Calculated properties

compound	space group	system	functional	remark	result	lab value
ordered GaP0.5As0.5	F-43m	-	GFN1-xTB (tight binding)	-	ΔE relative to the P-4m2 configuration 3.329 meV atom⁻¹	-
ruthenium cobalt silicide RuCo3Si8	R-3m	(0001) in-plane biaxial strain of +1.2%	r2SCAN	-	calculated band gap Eg 0.0 eV	-
Li8SrCdB4O12	P2/m	-	MACE-MPA-0 (machine-learned potential)	-	formation energy per atom -2.4 eV/atom	-
ordered In0.6Ga0.4P	R3m	(0001) in-plane biaxial strain of -1.5%	SevenNet-0 (machine-learned potential)	-	mean atomic volume 24 A^3/atom	-
copper silver nitride Cu3AgN	Pm-3m	-	PBEsol	doubtful	near-Fermi-level density of states (DOS, window half-width ≈ 0.4 eV) 0.316 states/eV per atom	-
MoSSe	-	sheet, +6% biaxial strain in its plane	GFN1-xTB (tight binding)	-	energy relative to the unstrained structure 65.59 meV atom⁻¹; mean in-plane 2D stress (positive = tensile) 4.965 N/m	-
rock-salt SnSe	-	with the lattice vectors of PbSe	HSE06	doubtful: the step to a band edge, which was taken from another method's bands, may not hold here	calculated band gap Eg 0.0 eV	unstrained SnSe (orthorhombic, Pnma): band gap 0.9 eV
SbP4TaO10	Pc	(010) in-plane biaxial strain of -1.5%	MACE-MPA-0 (machine-learned potential)	-	energy relative to the unstrained structure 1.407 meV atom⁻¹; avg. in-plane stress (+ = tension) -0.985 GPa	-
barium strontium zirconium oxide BaSrZr2O6	Amm2	-	PBEsol	-	lowest zone-center optical phonon frequency (negative if imaginary) -29.36 1/cm; mean electronic dielectric constant ε∞ 4.782; static refractive index n(0) averaged over directions 2.187	-
hafnium titanium niobium oxide Hf2TiNbO8	P1	-	r2SCAN	-	magnetic moment per atom 0.1 μB per atom	-
ordered AlP0.75As0.25	P-4m2	(001) in-plane biaxial strain of +1.5%	PBE	doubtful	average electron effective mass 0.34 m_e	-
β-ErH2	-	-	r2SCAN	-	lowest zone-center optical phonon frequency (negative if imaginary) 922.6 1/cm	-
sodium lanthanum tin oxide NaLaSn2O6	C2/m	-	PBE	-	formation energy per atom -2.0 eV/atom	-
bismuth sulfide BiS2	C2/m	-	PBE+D3(BJ)	-	unit-cell edge length a 15.80 Å; b-axis length 3.997 Å; c 11.20 Å; crystallographic density Dx 6.513 g/cm3; average distance from each atom to its closest neighbor 2.465 Å; β angle of the conventional unit cell 128.0 °	-
zinc-blende CdTe	F-43m	-	PBE	without LO-TO splitting	highest phonon wavenumber at q = 0 (without LO–TO splitting) 130 1/cm	highest zone-centre phonon 141 cm⁻¹ (Raman scattering)
indium aluminum oxide InAlO3	P6_3/mmc	at 1.5 gigapascals	PBE	-	directionally averaged hole effective mass (harmonic mean) 1.462 m_e	-
indium gallium antimonide InGa2Sb3	P3m1	-	PBEsol	doubtful	elastic constant C44 23.03 GPa; polycrystalline Poisson's ratio ν (Hill average) 0.293; empirically estimated Vickers hardness 3.473 GPa; polycrystalline longitudinal elastic wave velocity vl 3.743 km/s; isotropic aggregate VS 2.025 km/s; elastic-constant Debye temperature TD 215.2 K	-
ordered Ga0.25Al0.75N	P3m1	+1.6% [0001] uniaxial strain	PET-MAD-S 1.6+D3(BJ) (machine-learned potential)	without LO-TO splitting	highest phonon wavenumber at q = 0 (without LO–TO splitting) 814 1/cm	-
PbCd5S2Se4	Cm	-0.75% [010] uniaxial strain	MACE-MPA-0 (machine-learned potential)	-	energy relative to the unstrained structure 0.172 meV atom⁻¹; uniaxial normal stress (compression negative) -0.241 GPa	-
NiAgIn2	C2/m	-	LDA	doubtful: it includes the strain energy of another functional's geometry	formation energy per atom -0.1 eV/atom	-
ordered Mo0.75W0.25Se2	Pmm2	-	LDA	-	formation energy per atom -0.7 eV/atom	-
yttrium niobium oxide YNbO4	P-4m2	-	PBE	-	calculated lowest direct bandgap 2.083 eV	YNbO4 (monoclinic fergusonite, C2/c): band gap 4.55 eV (powder, UV-vis diffuse reflectance)
NiAl	P-6m2	-	PBEsol	-	mean atomic volume 12 A^3/atom	NiAl (Pm-3m): volume 11.96 Å³/atom (diffraction)
Cs4HfSnCl12	R-3m	+1.5% biaxial strain in the (10-10) plane	LDA	-	mean atomic volume 28 A^3/atom	-
Mo	Fm-3m	-	r2SCAN+rVV10	-	mean atomic volume 16 A^3/atom	Mo (Im-3m): volume 15.59 Å³/atom (diffraction)
CdSiO3	R32	-	WC	-	mean atomic volume 10 A^3/atom	CdSiO3 (P21/c): volume 12.62 Å³/atom (293 K, diffraction)
In2Ga2Se3Te	P3m1	-	LDA	-	mean atomic volume 27 A^3/atom	-
In4PAs2Sb	Cm	-	PET-MAD-S 1.6+D3(BJ) (machine-learned potential)	without LO-TO splitting	highest phonon wavenumber at q = 0 (without LO–TO splitting) 306 1/cm	-
Sc2CO	P-6m2	-	PBE	without LO-TO splitting	highest phonon wavenumber at q = 0 (without LO–TO splitting) 523 1/cm	-
intermetallic Mn2Ni4CdGa	R-3m	-	PBEsol	-	formation energy per atom -0.1 eV/atom	-
zirconium selenide ZrSe2	Fm-3m	-	rev-vdW-DF2	-	Fermi-surface average of vF 3.272 10⁵ m/s	-
OsPAs	Pmn2_1	at 8 gigapascals	PBE	-	unit-cell edge length a 2.944 Å; b-axis length 5.256 Å; c 6.027 Å; crystallographic density Dx 10.55 g/cm3; average distance from each atom to its closest neighbor 2.331 Å; shortest Os nearest-neighbour distance 2.319 Å	-